* MgGeO3 in R-3, No. 148, with the lattice vectors of MgTiO3: rigid-ion Morse (force field) Voigt–Reuss–Hill shear modulus 69.32 GPa, isotropic Young's modulus in the Voigt–Reuss–Hill (VRH) scheme 177.3 GPa, second-order elastic constant C11 299.1 GPa, second-order elastic constant C12 107.1 GPa, second-order elastic constant C13 45.16 GPa, second-order elastic constant C33 231.8 GPa
* GaAlAsSb in R3m: DFT-PBE Voigt–Reuss–Hill shear modulus 34.70 GPa, isotropic Young's modulus in the Voigt–Reuss–Hill (VRH) scheme 85.86 GPa, second-order elastic constant C11 106.8 GPa, second-order elastic constant C12 31.28 GPa, second-order elastic constant C13 24.92 GPa
* Y2Sc5InN8 in P4/mmm, No. 123: DFT-PBEsol Voigt–Reuss–Hill shear modulus 135.8 GPa, isotropic Young's modulus in the Voigt–Reuss–Hill (VRH) scheme 330.6 GPa, second-order elastic constant C11 366.7 GPa, second-order elastic constant C12 99.91 GPa, second-order elastic constant C13 111.1 GPa
* HfTaNb2C4 in Cmmm: MACE-MPA-0 (machine-learned potential) Voigt–Reuss–Hill shear modulus 204.5 GPa, isotropic Young's modulus in the Voigt–Reuss–Hill (VRH) scheme 508.9 GPa, ν (Hill average) 0.244, polycrystalline longitudinal sound velocity 7.541 km s⁻¹, shear sound speed (polycrystalline) 4.386 km s⁻¹, Debye temperature from elastic constants 640.3 K
* Li2SeO3 in Cc, No. 9: MACE-MPA-0 (machine-learned potential) Voigt–Reuss–Hill shear modulus 27.47 GPa, isotropic Young's modulus in the Voigt–Reuss–Hill (VRH) scheme 69.85 GPa, ν (Hill average) 0.271, polycrystalline longitudinal sound velocity 5.216 km s⁻¹, shear sound speed (polycrystalline) 2.922 km s⁻¹, Debye temperature from elastic constants 421.6 K
* wurtzite AlAs: PET-OMAD-S+D3(BJ) (machine-learned potential) Voigt–Reuss–Hill shear modulus 33.66 GPa, isotropic Young's modulus in the Voigt–Reuss–Hill (VRH) scheme 87.08 GPa, second-order elastic constant C11 119.1 GPa, second-order elastic constant C12 53.78 GPa, second-order elastic constant C13 35.36 GPa, second-order elastic constant C33 145.3 GPa; vs experiment: AlAs (F-43m): shear modulus 42.4 GPa, Young's modulus 116 GPa
* Pd2Si in Fm-3m: PET-OMat-S (machine-learned potential) Voigt–Reuss–Hill shear modulus 35.00 GPa, isotropic Young's modulus in the Voigt–Reuss–Hill (VRH) scheme 97.73 GPa, second-order elastic constant C11 194.7 GPa, second-order elastic constant C12 137.9 GPa, second-order elastic constant C44 40.23 GPa, ν (Hill average) 0.396
* ZrSSe in Cm: rVV10 Voigt–Reuss–Hill shear modulus 22.82 GPa, isotropic Young's modulus in the Voigt–Reuss–Hill (VRH) scheme 56.63 GPa
* HfZrN in Pm, No. 6: PET-OMat-S (machine-learned potential) Voigt–Reuss–Hill shear modulus 102.8 GPa, isotropic Young's modulus in the Voigt–Reuss–Hill (VRH) scheme 259.6 GPa, ν (Hill average) 0.263, polycrystalline longitudinal sound velocity 5.674 km s⁻¹, shear sound speed (polycrystalline) 3.219 km s⁻¹, Debye temperature from elastic constants 424.4 K
* SrCaHf2O6 in Imm2, No. 44: SevenNet-l3i5 (machine-learned potential) Voigt–Reuss–Hill shear modulus 86.29 GPa, isotropic Young's modulus in the Voigt–Reuss–Hill (VRH) scheme 219.3 GPa, ν (Hill average) 0.271, polycrystalline longitudinal sound velocity 6.199 km s⁻¹, shear sound speed (polycrystalline) 3.476 km s⁻¹, Debye temperature from elastic constants 483.7 K
* PbGeO4 in Cmmm, No. 65: DFT-PBE (remark: doubtful) Voigt–Reuss–Hill shear modulus 50.61 GPa, isotropic Young's modulus in the Voigt–Reuss–Hill (VRH) scheme 136.8 GPa, ν (Hill average) 0.352, polycrystalline longitudinal sound velocity 5.310 km s⁻¹, shear sound speed (polycrystalline) 2.540 km s⁻¹, Debye temperature from elastic constants 370.1 K
* IrCo4Si10 in I4/mmm, No. 139: GFN1-xTB (tight binding) Voigt–Reuss–Hill shear modulus 39.47 GPa, isotropic Young's modulus in the Voigt–Reuss–Hill (VRH) scheme 109.8 GPa, second-order elastic constant C11 224.8 GPa, second-order elastic constant C12 125.9 GPa, second-order elastic constant C13 153.0 GPa, second-order elastic constant C33 191.6 GPa
* layered LiCoO2 in R-3m: DFT-PBEsol Voigt–Reuss–Hill shear modulus 92.13 GPa, isotropic Young's modulus in the Voigt–Reuss–Hill (VRH) scheme 232.0 GPa, second-order elastic constant C11 369.6 GPa, second-order elastic constant C12 113.4 GPa, second-order elastic constant C13 76.02 GPa; vs experiment: shear modulus 80 GPa (pulse-echo ultrasound), Young's modulus 198 GPa (pulse-echo ultrasound)
* cubic InN: DFT-PBEsol Voigt–Reuss–Hill shear modulus 51.06 GPa, isotropic Young's modulus in the Voigt–Reuss–Hill (VRH) scheme 135.8 GPa, second-order elastic constant C11 168.8 GPa, second-order elastic constant C12 114.7 GPa, second-order elastic constant C44 78.02 GPa, ν (Hill average) 0.330
* ScLuO3 in P3m1, No. 156: DFT-PBEsol Voigt–Reuss–Hill shear modulus 39.19 GPa, isotropic Young's modulus in the Voigt–Reuss–Hill (VRH) scheme 109.2 GPa, second-order elastic constant C11 288.1 GPa, second-order elastic constant C12 171.1 GPa, second-order elastic constant C13 117.5 GPa, second-order elastic constant C33 202.7 GPa
* InScAl2N4 in P-42m: SevenNet-0 (machine-learned potential) Voigt–Reuss–Hill shear modulus 70.35 GPa, isotropic Young's modulus in the Voigt–Reuss–Hill (VRH) scheme 185.1 GPa, second-order elastic constant C11 217.4 GPa, second-order elastic constant C12 135.2 GPa, second-order elastic constant C13 140.7 GPa, second-order elastic constant C33 241.1 GPa
* rock-salt MgS in Fm-3m: MACE-MPA-0 (machine-learned potential) Voigt–Reuss–Hill shear modulus 49.31 GPa, isotropic Young's modulus in the Voigt–Reuss–Hill (VRH) scheme 121.2 GPa, second-order elastic constant C11 131.5 GPa, second-order elastic constant C12 46.29 GPa, second-order elastic constant C44 54.36 GPa, ν (Hill average) 0.230
* Al2SnWO8 in Cm, No. 8: PET-MAD-S 1.6 (machine-learned potential) Voigt–Reuss–Hill shear modulus 71.42 GPa, isotropic Young's modulus in the Voigt–Reuss–Hill (VRH) scheme 188.3 GPa, ν (Hill average) 0.318, polycrystalline longitudinal sound velocity 6.873 km s⁻¹, shear sound speed (polycrystalline) 3.548 km s⁻¹, Debye temperature from elastic constants 519.2 K
* BaCaMg4P4 in P2/m: PET-OMat-S (machine-learned potential) Voigt–Reuss–Hill shear modulus 37.06 GPa, isotropic Young's modulus in the Voigt–Reuss–Hill (VRH) scheme 90.11 GPa, ν (Hill average) 0.216, polycrystalline longitudinal sound velocity 6.056 km s⁻¹, shear sound speed (polycrystalline) 3.646 km s⁻¹, Debye temperature from elastic constants 417.7 K
* TaNb3As2P2 in Cm, No. 8: PET-OMat-S (machine-learned potential) Voigt–Reuss–Hill shear modulus 97.45 GPa, isotropic Young's modulus in the Voigt–Reuss–Hill (VRH) scheme 246.9 GPa
* cubic Rb2Se: CHGNet 0.3.0 (machine-learned potential) Voigt–Reuss–Hill shear modulus 7.30 GPa, isotropic Young's modulus in the Voigt–Reuss–Hill (VRH) scheme 19.32 GPa, second-order elastic constant C11 29.72 GPa, second-order elastic constant C12 12.47 GPa, second-order elastic constant C44 6.53 GPa, ν (Hill average) 0.323
* SbScSe2Te in R3m, No. 160: PET-OMAD-S+D3(BJ) (machine-learned potential) Voigt–Reuss–Hill shear modulus 32.34 GPa, isotropic Young's modulus in the Voigt–Reuss–Hill (VRH) scheme 80.31 GPa, second-order elastic constant C11 88.80 GPa, second-order elastic constant C12 24.84 GPa, second-order elastic constant C13 37.25 GPa, second-order elastic constant C33 91.27 GPa
* NbTiV2Si4 in Pmmm, No. 47: PET-MAD-S 1.6 (machine-learned potential) Voigt–Reuss–Hill shear modulus 64.34 GPa, isotropic Young's modulus in the Voigt–Reuss–Hill (VRH) scheme 168.2 GPa
* Na4MnTe2Cl2 in I4/mmm: SevenNet-l3i5 (machine-learned potential) (remark: not the ground state) Voigt–Reuss–Hill shear modulus 9.86 GPa, isotropic Young's modulus in the Voigt–Reuss–Hill (VRH) scheme 25.02 GPa, second-order elastic constant C11 50.23 GPa, second-order elastic constant C12 22.05 GPa, second-order elastic constant C13 8.95 GPa, second-order elastic constant C33 15.65 GPa